DFT results

We ran hybrid DFT (HSE06) on Pd2InSn (P4/mmm) (on the lattice of Pd2InAl) (remark: doubtful) and found that its average Fermi velocity is 10.61 10⁵ m/s.

We ran MACE-MPA-0 (machine-learned potential) on tetragonal LaMn2Ga2 (I4/mmm) (remark: not the ground state) and found that its Hill-averaged shear modulus G_H is 29.90 GPa, its modulus of elasticity (Hill average) is 78.14 GPa, its second-order elastic constant C11 is 89.99 GPa, its second-order elastic constant C12 is 39.30 GPa, its second-order elastic constant C13 is 64.70 GPa and its second-order elastic constant C33 is 113.3 GPa.

We ran PET-OMat-S (machine-learned potential) on KN3 (P4/mmm) and found that its lowest zone-center optical phonon frequency (negative if imaginary) is 79.87 cm⁻¹.

We ran DFT (PBEsol) on tetragonal Rh4Fe (I4/m) (remark: not the ground state) and found that its cell volume per atom is 13.2 Å³/atom.

We ran PBEsol+DMFT on ScRhZn4 (F-43m) (remark: doubtful: differences from other cells or methods may come from unequal k-meshes, smearings or other settings) and found that its calculated band gap E_g is 0.58 eV.

We ran PET-MAD-S 1.6 (machine-learned potential) on trigonal CaSnF6 (P312) and found that its E_form is -3.32 eV per atom.

We ran DFT-LDA on tetragonal FePtCu2 (P4mm) (at the lattice parameters of FeNiCu2) and found that its net spin moment is 0.62 μ_B/atom.

When trigonal Mg6S5Se (P-3m1) is calculated with hybrid DFT (HSE06), the calculated minimum direct band gap is 3.907 eV and the hole effective mass m_h* harmonically averaged over directions is 0.503 m_0.

We ran DFT (PBEsol) on tetragonal Sr2Mn2OTe2F2 (I4/mmm) and found that its cell volume per atom is 19.2 Å³/atom.

We ran DFT (r2SCAN) on PbZnSnTe3 (Imm2) (on the lattice of PbCdSnTe3) and found that its density of states within about 0.2 eV of the Fermi energy is 0.096 states/eV per atom.

When LaNaOTe (P4/nmm) is calculated with hybrid DFT (HSE06) (remark: without LO-TO splitting), the maximum zone-center phonon frequency (no LO-TO splitting) is 432 cm⁻¹.

When BaSrPH (P63mc) is calculated with DFT (PBEsol), the Hill-averaged shear modulus G_H is 15.87 GPa, the modulus of elasticity (Hill average) is 41.13 GPa, the second-order elastic constant C11 is 56.27 GPa, the second-order elastic constant C12 is 31.96 GPa and the second-order elastic constant C13 is 20.28 GPa.

When monoclinic TiSi2O6 (C2) is calculated with PET-OMAD-S (machine-learned potential), the cell volume per atom is 14.9 Å³/atom.

We ran hybrid DFT (HSE06) on tetragonal Sc4Hf2AlInC2 (I4/mmm) and found that its density of states within about 0.4 eV of the Fermi energy is 0.323 states/eV per atom, its Hill-averaged shear modulus G_H is 101.8 GPa, its modulus of elasticity (Hill average) is 239.3 GPa, its highest zone-center phonon frequency of the computed cell is 580.6 cm⁻¹, its E_mix (ref. Sc2HfInC and Sc2HfAlC, both P4/mmm) is 1.343 meV atom⁻¹ and its isotropic Poisson ratio (VRH) is 0.175.

When BaTiN2 (I-42d) is calculated with DD-r²SCANH, the calculated band gap E_g is 3.01 eV.

We ran DFT (r2SCAN) on Hg2GeSiAs4 (I-4) (-2% uniaxial strain along [001]) (remark: without LO-TO splitting) and found that its maximum zone-center phonon frequency (no LO-TO splitting) is 371 cm⁻¹.

When Rh7Co (Fm-3m) is calculated with optB86b-vdW (remark: not the ground state), the cell volume per atom is 13.5 Å³/atom.

We ran DFT (r2SCAN) on TaMoCN (R3m) and found that its E_form is -0.55 eV per atom.

We ran DD-r²SCANH on monoclinic La4S2TeSeH4 (C2/m) and found that its calculated minimum direct band gap is 3.228 eV.

We ran DFT (r2SCAN) on monoclinic ScInN2 (P2/m) and found that its hole effective mass m_h* harmonically averaged over directions is 0.621 m_0.

When Th4N4ClF3 (Cm) is calculated with SCAN+rVV10 (remark: doubtful: it includes the strain energy of another functional's geometry), the E_mix (ref. ThNF and ThNCl, both R-3m) is 65.48 meV atom⁻¹.

We ran DFT (PBEsol) on ZrV (P4/nmm) and found that its ab-plane ρ × λ is 7.569 10⁻¹⁶ Ω m² and its ρ_0λ along c is 15.93 10⁻¹⁶ Ω m².

When tetragonal Lu3Si2N3O4 (I-4m2) is calculated with hybrid DFT (HSE06), the calculated band gap E_g is 3.10 eV.

We ran r²SCAN+SOC on cubic Ba2CrSbO6 (Fm-3m) (+1.5% (111) biaxial strain) and found that its net spin moment is 0.30 μ_B/atom.

We ran hybrid DFT (HSE06) on monoclinic MgCu2SiSSe3 (Cm) and found that its calculated band gap E_g is 2.24 eV.

When MgAgZn2 (Cmmm) is calculated with MACE-MPA-0 (machine-learned potential), the E_form is -0.06 eV per atom.

When tetragonal PtNiCuAl3 (P4mm) is calculated with DFT (r2SCAN), the crystal density is 8.454 g/cm³, the mean nearest-neighbor separation is 2.545 angstrom, the a-axis length is 2.979 angstrom, the cell length c is 8.816 angstrom and the average distance from the Pt site to its 14 nearest neighbors is 2.783 angstrom.

We ran DFT (r2SCAN) on tetragonal MgAlIn2 (I-4m2) (-3% (001) biaxial strain) and found that its lowest zone-center optical phonon frequency (negative if imaginary) is 77.65 cm⁻¹.

Experiment gives unstrained Si3N4 (P63/m) a thermal conductivity of 69 W/(m K) (in the basal plane, 300 K) and a thermal conductivity of 180 W/(m K) (along c, 300 K). Experiment gives unstrained Si3N4 (phase not stated) a thermal conductivity of 30 W/(m K) (ceramic, dense). We ran PET-OMat-S (machine-learned potential) on cubic Si3N4 (+4.5% [111] uniaxial strain) and found that its mean κ_lat (T = 300 K) is 60.45 W/(m·K), its κ_L (⊥ c, 300 K) is 63.70 W/(m·K), its c-axis κ_lat at 300 K is 53.93 W/(m·K) and its average κ_L at 300 K (isotopically pure) is 61.53 W/(m·K).

We ran MACE-MPA-0 (machine-learned potential) on LiTiPtTl (F-43m) and found that its K_0 is 139 GPa.

When Ru2InSn (P4/mmm) is calculated with LAK, the cell volume per atom is 17.1 Å³/atom.

We ran rVV10 on HfTiZr2S6Se2 (Cm) and found that its cell volume per atom is 23.0 Å³/atom.